r2SCAN run on AlB2-type calcium disilicide [P6/mmm] finished: ρ = 2.62 g/cm3, energy relative to the most stable decomposition products = 94 meV/atom, cohesive energy = 4.14 eV/atom, density of states at the Fermi level = 0.51 per eV per atom [lab value: CaSi2 (R-3m): density 2.5 g/cm³ (298 K)]
r2SCAN run on CsMgZnBiSe [C2221] finished: formation energy = -0.80 eV/atom
r2SCAN run on NaCl-type scandium monoarsenide, NSP calculation finished: mean atomic volume = 20.5 Å3/atom [lab value: ScAs (Fm-3m): volume 20.39 Å³/atom (diffraction)]
Boltzmann equation in PET-MAD, on a structure that the potential relaxed and DFT didn't run on zinc monoxide (ZnO) [F-43m], temperature: 300, grain: 20 finished: direction-averaged κ_L for 20 nm grains at 300 K from the phonon BTE with an MLIP = 12.72 W m-1 K-1